crystal & space group & system & functional & remark & result & experiment \\
\hline
rhombohedral tin lead silicide SnPbSi₆ & R3m, no. 160 & -1.5% biaxial strain in the (0001) plane & GFN1-xTB (tight binding) & - & atomic volume 24 Å3/atom & - \\
WMoSe3Te & - & sheet, -0.75% uniaxial strain in its plane, at right angles to a shortest lattice vector & RPBE & doubtful & VBM depth below vacuum 5.1 eV & - \\
tetragonal intermetallic LaCu₂Sn₂ & P4/nmm, no. 129 & - & PBEsol & doubtful: the k-mesh, or the interpolation on it, may be too coarse & DOS within ~0.2 eV of E_F 0.347 states/eV per atom & - \\
hexagonal WC & P-6m2 & -3% biaxial strain in the (0001) plane & PBE & - & atomic volume 10 Å3/atom & unstrained WC (P-6m2): volume = 10.38 Å³/atom (diffraction) \\
trigonal ordered Hg₀.₃₇₅Zn₀.₆₂₅S & P3m1, no. 156 & - & MACE-MPA-0 (machine-learned potential) & - & lowest q = 0 optical phonon frequency ν_opt (minus sign if imaginary) 20.67 cm-1 & - \\
GeSe & - & freestanding sheet, on the lattice of GeS & PBEsol & - & average nearest-neighbor distance 2.518 Å; z_max − z_min of the atomic positions 2.713 Å; mean bond length between the Se site and its 3 nearest neighbours 2.596 Å & - \\
orthorhombic lithium niobium oxide LiNbO₃ & Cmcm, no. 63 & - & PBE & - & atomic volume 14 Å3/atom & LiNbO3 (R3c): volume = 10.62 Å³/atom (293 K, diffraction) \\
orthorhombic SnSi₂O₆ & C222, no. 21 & at 10 GPa & SevenNet-l3i5 (machine-learned potential) & doubtful: it relaxed to a cell whose proportions differ from the given one's by over 8% & atomic volume 13 Å3/atom & - \\
YTlBr4 & Cmmm & +2.25% uniaxial strain along [001] & LDA & - & atomic volume 35 Å3/atom & - \\
orthorhombic ordered InP₀.₂₅As₀.₂₅Sb₀.₅ & Ama2, no. 40 & - & SevenNet-0 (machine-learned potential) & - & B_0 40 GPa & - \\
orthorhombic GaAl₂BSb₄ & Pmm2, no. 25 & - & MACE-MPA-0 (machine-learned potential) & - & lowest q = 0 optical phonon frequency ν_opt (minus sign if imaginary) 52.81 cm-1 & - \\
Sr2AlNbO6 & P4/mmm & - & HSE03 & - & theoretical smallest valence-to-conduction band gap at the same k-point 2.153 eV & - \\